Q: What does DFT (PBEsol) give for TaNbN2 (Imm2) (-2% biaxial strain in the (100) plane)?
A: The lattice constant a is 2.968 Å, the lattice constant b is 5.616 Å, the lattice constant c is 4.973 Å, the density is 12.10 g/cm³, the mean distance to the nearest neighbour is 2.180 Å and the shortest distance from N to its first shell of neighbours is 2.180 Å.

Task: estimate the PBE+U result for LaVNbO₆ (C2, no. 5).
Answer: lattice constant a 11.27 Å, lattice constant b 8.909 Å, lattice constant c 5.320 Å and β of the conventional cell 115.0 °

Task: estimate the DFT (PBEsol) result for ThCr₂Si₂ (I4/mmm, no. 139).
Answer: lattice constant a 4.027 Å, lattice constant c 10.35 Å, density 7.759 g/cm³, mean distance to the nearest neighbour 2.561 Å, shortest distance from Th to its first shell of neighbours 3.104 Å and longest distance from Th to its first shell of neighbours 3.279 Å
Experiment gives it a = 4.043, c = 10.577 Å (ThCr2Si2 type, X-ray diffraction) and a density of 7.53 g/cm³ (ThCr2Si2 type, X-ray density, X-ray diffraction).

Q: What does DFT (PBEsol) give for alpha-quartz germanium dioxide (pressure: 4.5 GPa)?
A: The lattice constant a is 4.771 Å, the lattice constant c is 5.600 Å, the density is 4.720 g/cm³ and the change in volume is -9.907 %.
As measured, GeO2 (hexagonal, α-quartz type, P3121) at ambient pressure has a density of 4.228 g/cm³. As measured, GeO2 (α, quartz type (C8), P3121) at ambient pressure has a = 4.99, c = 5.65 Å.

Task: estimate the DFT (PBE) result for Nb₂S₅ (C2/m, no. 12).
Answer: lattice constant a 9.837 Å, lattice constant b 8.314 Å, lattice constant c 6.746 Å, density 2.651 g/cm³, mean distance to the nearest neighbour 2.303 Å and β of the conventional cell 128.2 °

Q: What does DFT (PBE) give for TiSiO4 (F-43m) (at 5 GPa)?
A: The lattice constant a is 7.842 Å, the density is 1.928 g/cm³, the mean distance to the nearest neighbour is 1.640 Å and the mean distance from the Ti site to its 4 nearest neighbours is 1.784 Å.

Q: What does PBE+D3(BJ) give for AlBN₂ (P3m1, no. 156)?
A: The lattice constant a is 2.696 Å, the lattice constant c is 21.07 Å, the density is 2.472 g/cm³, the mean distance to the nearest neighbour is 1.686 Å, the shortest distance from B to its first shell of neighbours is 1.556 Å and the longest distance from B to its first shell of neighbours is 1.585 Å.

Task: estimate the DFT (PBEsol) result for HgZn₂O₃ (R3, no. 146) (ε_biax = +3.6% in the (0001) plane).
Answer: lattice constant a 5.987 Å, lattice constant c 16.14 Å, density 7.541 g/cm³, mean distance to the nearest neighbour 2.027 Å, shortest distance from Hg to its first shell of neighbours 2.238 Å and longest distance from Hg to its first shell of neighbours 2.300 Å

Q: What does DFT (PBE) give for Si₇Ge₄Sn₃ (Cm, no. 8) (ε_biax = +3.6% in the (010) plane)?
A: The lattice constant a is 18.54 Å, the lattice constant b is 4.034 Å, the lattice constant c is 10.40 Å, the density is 3.892 g/cm³, the mean distance to the nearest neighbour is 2.496 Å and the shortest distance from Sn to its first shell of neighbours is 2.606 Å.

Task: estimate the DFT (PBE) result for Ti₃Co₂₀C₆ (Fm3̄m, no. 225).
Answer: lattice constant a 10.37 Å

Task: estimate the DFT (r2SCAN) result for NbW2MoSi8 (Cmmm) (+3% biaxial strain in the (100) plane).
Answer: lattice constant a 4.519 Å, lattice constant b 8.133 Å, lattice constant c 9.392 Å, density 7.516 g/cm³, mean distance to the nearest neighbour 2.627 Å and shortest distance from Si to its first shell of neighbours 2.625 Å

Task: estimate the DFT (PBE) result for Nb3Mo2CN4 (Amm2).
Answer: lattice constant a 2.855 Å, lattice constant b 2.939 Å, lattice constant c 25.42 Å, density 8.388 g/cm³, mean distance to the nearest neighbour 2.211 Å and shortest distance from Mo to its first shell of neighbours 2.194 Å

Q: What does DFT (r2SCAN) give for W₃Mo₅N₈ (P6̄m2, no. 187) (uniaxial strain ε = +1.5% along [0001])?
A: The lattice constant a is 2.837 Å, the lattice constant c is 23.34 Å, the density is 11.68 g/cm³, the mean distance to the nearest neighbour is 2.165 Å, the shortest distance from W to its first shell of neighbours is 2.141 Å and the longest distance from W to its first shell of neighbours is 2.282 Å.

Task: estimate the DFT (PBE) result for Ta₃Mo₃C₄ (P3m1, no. 156).
Answer: lattice constant a 3.117 Å, lattice constant c 29.40 Å, density 11.80 g/cm³, mean distance to the nearest neighbour 2.161 Å, shortest distance from C to its first shell of neighbours 2.068 Å and longest distance from C to its first shell of neighbours 2.251 Å

Q: What does DFT (r2SCAN) give for Ti₃CN₂ (Immm, no. 71)?
A: The lattice constant a is 3.017 Å, the lattice constant b is 4.261 Å, the lattice constant c is 9.079 Å, the density is 5.224 g/cm³, the mean distance to the nearest neighbour is 2.124 Å and the shortest distance from C to its first shell of neighbours is 2.118 Å.

Task: estimate the DFT (PBE) result for HfMo₂N₃ (P6̄m2, no. 187).
Answer: lattice constant a 2.939 Å, lattice constant c 17.16 Å, density 10.67 g/cm³ and mean distance to the nearest neighbour 2.213 Å

Q: What does PBE+D3(BJ) give for Al₄S₃Se₃ (P2/m, no. 10) (uniaxial strain ε = -0.75% along [100])?
A: The lattice constant a is 6.112 Å, the lattice constant b is 3.566 Å, the lattice constant c is 9.022 Å, the density is 3.725 g/cm³, the mean distance to the nearest neighbour is 2.393 Å and the shortest distance from Se to its first shell of neighbours is 2.432 Å.

Q: What does DFT (r2SCAN) give for Co₄GeSi₃ (R3, no. 146)?
A: The lattice constant a is 6.254 Å, the lattice constant c is 7.713 Å, the density is 7.485 g/cm³, the mean distance to the nearest neighbour is 2.310 Å, the shortest distance from Co to its first shell of neighbours is 2.299 Å and the longest distance from Co to its first shell of neighbours is 2.760 Å.

Q: What does DFT (PBEsol) give for AuAgHg₂ (Pmm2, no. 25) (ε_biax = -1.5% in the (001) plane)?
A: The lattice constant a is 3.012 Å, the lattice constant b is 4.671 Å, the lattice constant c is 5.303 Å, the density is 15.72 g/cm³, the mean distance to the nearest neighbour is 2.907 Å and the shortest distance from Ag to its first shell of neighbours is 2.903 Å.

Task: estimate the PBE+D3(BJ) result for WMoSe₃Te (P3m1, no. 156).
Answer: lattice constant a 3.327 Å, lattice constant c 13.00 Å, density 8.588 g/cm³ and mean distance to the nearest neighbour 2.563 Å

Task: estimate the DFT (PBEsol) result for LiMgAuSn (F4̄3m, no. 216).
Answer: lattice constant a 6.599 Å, density 8.018 g/cm³ and mean distance to the nearest neighbour 2.857 Å
In experiments on LiMgAuSn (F-43m), a = 6.465 Å (diffraction).

Q: What does PBE+D3(BJ) give for AsSb₃Se₃Te₃ (Cm, no. 8) (pressure: 2 GPa)?
A: The lattice constant a is 14.23 Å, the lattice constant b is 3.990 Å, the lattice constant c is 9.404 Å, the density is 6.601 g/cm³, the mean distance to the nearest neighbour is 2.706 Å and the shortest distance from As to its first shell of neighbours is 2.567 Å.

Q: What does PBE+U give for CsMn₂O₃ (R3̄m, no. 166)?
A: The lattice constant a is 6.330 Å and the lattice constant c is 20.32 Å.

Q: What does DFT (PBE) give for Cd₄Hg₂SSe₅ (P3m1, no. 156) (ε_biax = -0.8% in the (112̄0) plane)?
A: The lattice constant a is 4.345 Å, the lattice constant c is 21.23 Å, the density is 6.062 g/cm³, the mean distance to the nearest neighbour is 2.654 Å, the shortest distance from Cd to its first shell of neighbours is 2.610 Å and the longest distance from Cd to its first shell of neighbours is 2.682 Å.